Computed values

formula & symmetry & system & theory & remark & maximum local spin moment [Bohr magnetons] & experimental value \\
\hline
Cr1 F6 Sr1 & R3̄m & (112̄0)-oriented surface, 10.7-Å-thick slab & MS0 & - & 1.871 & - \\
2H-ScCuO2 & P63/mmc & Ir substituting for Cu, 1 in 8 & DD-r²SCANH & doubtful: differences from other cells or methods may come from unequal k-meshes, smearings or other settings & 1.206 & - \\
BaNb2O6 & Pbam & Re substituting for Nb, 1 in 8 & r2SCAN meta-GGA & doubtful: differences from other cells or methods may come from unequal k-meshes, smearings or other settings & 0.940 & - \\
Co1 O6 Re1 Sr2 & P2₁/c & - & BEEF-vdW & not the ground state & 2.334 & - \\
Ca3 Gd4 O9 & R3 & Lu-for-Ca substitution (site 2 of 3), 1/6 substitution & r2SCAN meta-GGA & - & 6.935 & - \\
wolframite-type NiWO₄ & - & - & r2SCAN meta-GGA & not the ground state & 1.677 & ordered moment 2.25 μB (for Ni, by neutron diffraction, on a single crystal) \\
As2 Cu1 Mn2 O8 & P1̄ & (001)-oriented surface, 18.5-Å-thick slab & HSE06 hybrid DFT & - & 4.355 & - \\
K1 Se6 U2 & Immm & - & HISS & - & 1.921 & - \\
Mo1 O6 Ti1 Zr1 & P1 & - & r2SCAN meta-GGA & - & 0.953 & - \\
Ca2 Co1 O6 Te1 & P2₁/c & (010)-oriented surface, 5.6-Å-thick slab & r2SCAN meta-GGA & - & 2.625 & - \\
Ca1 Co1 F4 & I4₁/a & (101)-oriented surface, 9.4-Å-thick slab & HSE06 hybrid DFT & - & 2.712 & - \\
NaZr2VF11 & C2/m & - & DFT-LDA & - & 2.614 & - \\
BaIr & R-3m & neutral Ir vacancy, 28-atom cell & GGA-PBEsol & - & 0.000 & - \\
Ba3 O9 Pb1 Ti2 & Amm2 & neutral Ba monovacancy (site 1 of 2), simulation box of 30 atoms & r2SCAN meta-GGA & - & 0.713 & - \\
K2 Ni1 O2 & - & (110)-oriented film, thickness ≈ 11 Å, Fe substituted for the outermost Ni & GGA-PBEsol & doubtful: differences from other cells or methods may come from unequal k-meshes, smearings or other settings & 2.888 & - \\
Bi1 F6 Ni1 & R3̄ & Cd-for-Ni substitution, 1/4 substitution & HSEsol & doubtful: the cells may differ in a second way, such as a distortion that only some of them made, so their differences needn't come from the stated change & 0.891 & - \\
Ba2 Fe1 Nb1 O6 & Fm3̄m & - & vdW-DF-C09 & not the ground state & 4.010 & - \\
Br6 Cs2 U1 & Fm3̄m & (111)-oriented surface, 12.7-Å-thick slab & GGA-PBEsol & - & 2.086 & - \\
Fr2MgH4 & I4/mmm & neutral H interstitial, 35-atom cell & DFT-LDA & doubtful: differences from other cells or methods may come from unequal k-meshes, smearings or other settings & 0.231 & - \\
Ba1 Fe1 O8 S2 & P3̄ & - & GGA-PBEsol & - & 3.491 & - \\
Ag1 P1 S4 & P1̄ & neutral S monovacancy (site 2 of 4), simulation box of 36 atoms & r²SCAN+D4 & - & 0.000 & - \\
zircon-type GdVO₄ & - & - & BEEF-vdW & - & 6.759 & - \\
As1 Cs2 P1 Sr2 & P4mm & Si-for-As substitution, 25% Si-doped & PBEsol+SOC & doubtful: differences from other cells or methods may come from unequal k-meshes, smearings or other settings & 0.168 & - \\
WVS3Se & P3m1 & neutral V vacancy (next to 3 S and 3 Se), 36-atom cell & rVV10 & - & 0.744 & - \\
RbCl & R3m & S substituting for Cl (site 2 of 2), 12.5% S & rMGGAC & doubtful: differences from other cells or methods may come from unequal k-meshes, smearings or other settings & 0.526 & - \\
Br6 Ca1 Na2 Sn1 & R3 & Mg-for-Na substitution (site 2 of 2), 1/6 substitution & r2SCAN meta-GGA & doubtful: two programs disagree under PBEsol & 0.382 & - \\
Ca3Mn2O7 & Cmc21 & - & GGA-PBEsol & not the ground state & 2.456 & - \\
Eu1 Ge1 Li2 S4 & I4̄2m & (100)-oriented surface, 6.5-Å-thick slab & r2SCAN meta-GGA & - & 6.906 & - \\
F6 Mo1 V1 & R3̄ & (101̄0)-oriented surface, 7.4-Å-thick slab & r2SCAN meta-GGA & - & 1.973 & - \\
Cr1 F6 Li1 Sr1 & P312 & neutral F monovacancy, simulation box of 27 atoms & r2SCAN meta-GGA & doubtful: two programs disagree under PBEsol & 3.581 & - \\
Sc2V2O7 & C2/m & - & r²SCAN+D3(BJ) & - & 0.831 & - \\
As1 Fe1 O4 & Pmn2₁ & (100)-oriented surface, 11.6-Å-thick slab & GGA-PBEsol & not the ground state & 3.963 & - \\